Computed values

* N6 Sc5 Y1 in C2/m, #12: PBE compression modulus 189 GPa
* Ge1 Mo1 Si1 (110) surface in I4mm, #107, 4.6 Å thick film: revPBE (remark: doubtful: it includes the strain energy of another functional's geometry) γ_surf 1.7 J/m²
* As1 Ga1 Ni2 (100) surface in Pmn21, #31, 5.2 Å thick film: PBEsol (remark: doubtful: it includes the strain energy of another functional's geometry) γ_surf 1.5 J/m²
* Ge1 Mg2 N4 Si1 in Pc, #7, neutral nitrogen vacancy (V_{N}) (site 3 of 4), 32-atom supercell, referenced to the pure elements: revTPSS (remark: doubtful: it includes the strain energy of another functional's geometry) formation enthalpy 4.0 eV
* BaMn2P2 in I4/mmm, (101) surface, 3.6 Å film: PBE average nearest-neighbor distance 2.430 Å, distance between the top and bottom atomic planes of the slab 2.413 Å, minimum nearest-neighbour distance 2.245 Å
* Cl2 O2 Ti1 Zn1 in Pmm2, #25, 2D sheet, 1L: PBE+D3(BJ) (remark: doubtful) E_vac − E_CBM 5.3 eV
* Si (elemental silicon) in C2/m, #12, neutral single vacancy (V_{Si}) (site 3 of 4), 48-atom supercell, referenced to the pure elements: r2SCAN (remark: doubtful: it includes the strain energy of another functional's geometry) formation enthalpy 3.4 eV
* TiSi in Cmmm, (010) surface, 6.2 Å film: WC (remark: doubtful: it includes the strain energy of another functional's geometry) γ_surf 1.3 J/m²
* Al2 C2 Fe3 Mo3 in P-4m2, #115: r2SCAN mean density of states in a window of roughly ±0.4 eV centred on EF 0.692 states/eV per atom, spin polarization near the Fermi level -27.24 %, maximum spin magnetic moment on a single atom 2.416 μB
* CuInO2 (copper indium oxide) in P3m1, #156, (11-20) facet, 3.5 Å thick film: PBE E_vac − E_CBM 4.2 eV
* Ba2YTaO6 (barium yttrium tantalate) in Fm-3m, #225, (110) facet, 6.0 Å thick film: PBE γ_surf 1.2 J/m²
* Be10 Cd1 O12 Zn1 in P1, #1: optB88-vdW (remark: doubtful: the cell isn't fully relaxed) formation energy from the elements -2.6 eV per atom
* C2 Ge1 Si1 in Cm, #8: GFN1-xTB (tight binding) ΔH_mix relative to SiC (P63mc) and GeC (P63mc) -81.17 meV per atom
* Ge1 P6 Pb3 Sn2 in P31m, #157: LDA V/N 28 Å³ per atom
* Ca4 In2 N1 in I41/amd, #141, neutral carbon interstitial (C_{i}), periodic cell with 28 atoms: r2SCAN mean density of states in a window of roughly ±0.4 eV centred on EF 0.331 states/eV per atom
* S1 Se1 Sn2 in Pmc21, #26, 2D sheet, 1L: HSE06@PBE calculated lowest direct band-gap energy E_dir 1.763 eV
* Co2 Fe2 Ni1 in C2/m, #12: MEAM (force field) compression modulus 227 GPa
* InAl5N6 in Cm, Ga substituting for Al (site 4 of 5), 1 in 10: r2SCAN (remark: doubtful: it includes the strain energy of another functional's geometry) substitutional energy 1.9 eV
* Sn3PbSe4 in Pm-3m: PBEsol ΔH_mix relative to PbSe (Fm-3m) and SnSe (Fm-3m) 5.819 meV per atom
* Cd2 Hg3 Se1 Te4 in Imm2, #44: MACE-MPA-0 (machine-learned potential) lowest Γ-point phonon frequency excluding acoustic modes (imaginary reported as negative) 21.71 cm^-1
* Al1 Au1, (100) surface slab, ≈13 Å thick, Al → Sn substitution at the outermost Al sites: PBEsol WF 4.2 eV
* Ni2 Pd1 Si4 Zr1 in Pm, #6: PBEsol formation energy from the elements -0.6 eV per atom
* Au1 Cu1 Sb2 (10-10) surface in P-3m1, #164, 15.1 Å thick film: PBE WF 4.4 eV
* Pd3PtS4 in Fmmm: MACE-MPA-0 (machine-learned potential) formation energy from the elements -0.4 eV per atom
* AgSbTe2 (silver antimony ditelluride) in R-3m, #166, (11-20) facet, 4.4 Å thick film: PBE ionisation energy 4.4 eV
* Au4 P2 Pb1 Sb2 Si1 in Amm2, #38: PBEsol (remark: doubtful: the cell and its end members may not have kept one structure) ΔH_mix relative to Au2PbPSb (Amm2) and Au2SiPSb (Amm2) 42.24 meV per atom
* MnTe (manganese monotelluride) in P-3m1, #164: PBEsol mean density of states in a window of roughly ±0.4 eV centred on EF 0.455 states/eV per atom, spin polarization near the Fermi level 0.79 %, maximum spin magnetic moment on a single atom 3.781 μB; vs observed: MnTe (hexagonal NiAs type, P63/mmc): ordered moment = 4.8 μB (for Mn, neutron diffraction)
* corundum-type diindium trioxide (0001) surface in R-3c, #167, 7.3 Å thick film: PBEsol+D3(BJ) ionisation energy 6.7 eV; vs observed: In2O3 (Ia-3): ionisation energy = 8.15 eV
* Al1 B2 Ga1 N4 in Cm, #8: PBE+D3(BJ) calculated lowest direct band-gap energy E_dir 4.015 eV
* rock-salt NaF in Fm-3m: PBE low-frequency dielectric constant 6; vs observed: static permittivity = 4.9 (NaCl type)
* low quartz (silicon(IV) oxide), (0001) facet, 7.3 Å thick film: r2SCAN (remark: doubtful: it includes the strain energy of another functional's geometry) γ_surf 2.6 J/m²; vs observed: SiO2 (quartz, P3121): mean surface energy = 0.78 J/m² (powder)
* WVS4 in P-6m2, neutral V-on-W antisite, 24-atom cell: PBE+D3(BJ) mean outward relaxation of the nearest neighbours around the defect -0.052 Å, displacement d_max of the most displaced host atom 0.052 Å